According to r2SCAN+rVV10, LaCo2As3 (space group Pmmn) has a volume of 17.5 Å³ per atom. According to r2SCAN meta-GGA, Cu5C2S (space group P1) has a volume of 12.6 Å³ per atom. According to DFT (PBEsol), Sc7HfO4N4 (space group P4/mmm) has a volume of 10.9 Å³ per atom. According to r2SCAN+U, AlVO2(BO3) (space group Cc) has a volume of 8.7 Å³ per atom. At the r2SCAN meta-GGA level, thallium ytterbium zinc chloride (TlYbZnCl7) (space group P-1) shows a volume of 28.8 Å³ per atom. According to r2SCAN+U, Mn2AlO2F3 (space group Pnma) has a volume of 11.7 Å³ per atom. At the r2SCAN meta-GGA level, iron vanadium oxide (Fe13V8O32) (space group C2/m) shows a volume of 10.8 Å³ per atom. At the r2SCAN+rVV10 level, hafnium ruthenium telluride (HfRu2Te6) (space group Pmn2_1) shows a volume of 25.3 Å³ per atom. According to r2SCAN+rVV10, CuSnOF7 (space group P-1) has a volume of 12.5 Å³ per atom. According to r2SCAN+rVV10, gallium chromium molybdenum telluride (GaCrMoTe4) (space group P4/nmm) has a volume of 28.4 Å³ per atom. At the DFT (PBEsol) level, cobalt palladium germanide (CoPdGe) (space group Cmcm) shows a volume of 13.2 Å³ per atom. According to r2SCAN+rVV10, ZnMn2SiS5 (space group Pmn2_1) has a volume of 19.9 Å³ per atom. At the r2SCAN+rVV10 level, GeTa2O7 (space group P2/c) shows a volume of 12.3 Å³ per atom. At the r2SCAN meta-GGA level, hafnium vanadium nitride (Hf2VN4) (space group P-1) shows a volume of 12.5 Å³ per atom. At the r2SCAN+rVV10 level, AuSiNS (space group C2/c) shows a volume of 16.8 Å³ per atom. According to r2SCAN+rVV10, chromium ruthenium telluride (CrRuTe3) (space group P-31c) has a volume of 23.0 Å³ per atom. At the r2SCAN meta-GGA level, lithium neodymium copper oxide (LiNdCu2O4) (space group P4_2/mmc) shows a volume of 11.4 Å³ per atom. According to r2SCAN meta-GGA, silver copper selenide (AgCuSe3) (space group C2/c) has a volume of 22.6 Å³ per atom. At the r2SCAN meta-GGA level, GdV intermetallic (space group P4/nmm) shows a volume of 23.7 Å³ per atom. At the r2SCAN+U level, zinc nickel zirconium oxide (ZnNi2ZrO5) (space group P2_1/c) shows a volume of 10.6 Å³ per atom. At the r2SCAN meta-GGA level, InRhTiO5 (space group P-1) shows a volume of 11.7 Å³ per atom. At the r2SCAN+U level, CeFeInCl6 (space group P42nm) shows a volume of 29.9 Å³ per atom. At the r2SCAN meta-GGA level, cobalt nickel germanide (CoNiGe) (space group P6_3/mmc) shows a volume of 11.5 Å³ per atom. At the r2SCAN meta-GGA level, potassium hafnium titanium telluride (K2HfTiTe4) (space group P2/m) (NSP calculation) shows a volume of 30.5 Å³ per atom. At the r2SCAN meta-GGA level, SrCuScF6 (space group P321) shows a volume of 14.1 Å³ per atom. At the r2SCAN meta-GGA level, Ta2Mn3Ge (space group P63/mmc) shows a volume of 13.9 Å³ per atom. At the r2SCAN+rVV10 level, scandium antimonide (ScSb2) (space group P4/nmm) shows a volume of 24.6 Å³ per atom. At the r2SCAN meta-GGA level, calcium molybdenum oxide (Ca3MoO5) (space group P2_1/c) shows a volume of 13.4 Å³ per atom. At the r2SCAN+rVV10 level, ordered AlSb0.5As0.5 (space group P-4m2) shows a volume of 25.8 Å³ per atom. As measured, TaON (P21/c) has a volume of 10.66 Å³/atom (diffraction). According to HSE06 hybrid DFT, TaON (space group Pca21) has a volume of 10.3 Å³ per atom. At the r2SCAN+U level, lanthanum manganese fluoride (LaMnF6) (space group P2_1/c) shows a volume of 13.8 Å³ per atom. According to HSE06 hybrid DFT, calcium vanadium rhenium oxide (CaV6Re4O24) (space group R-3) has a volume of 15.4 Å³ per atom.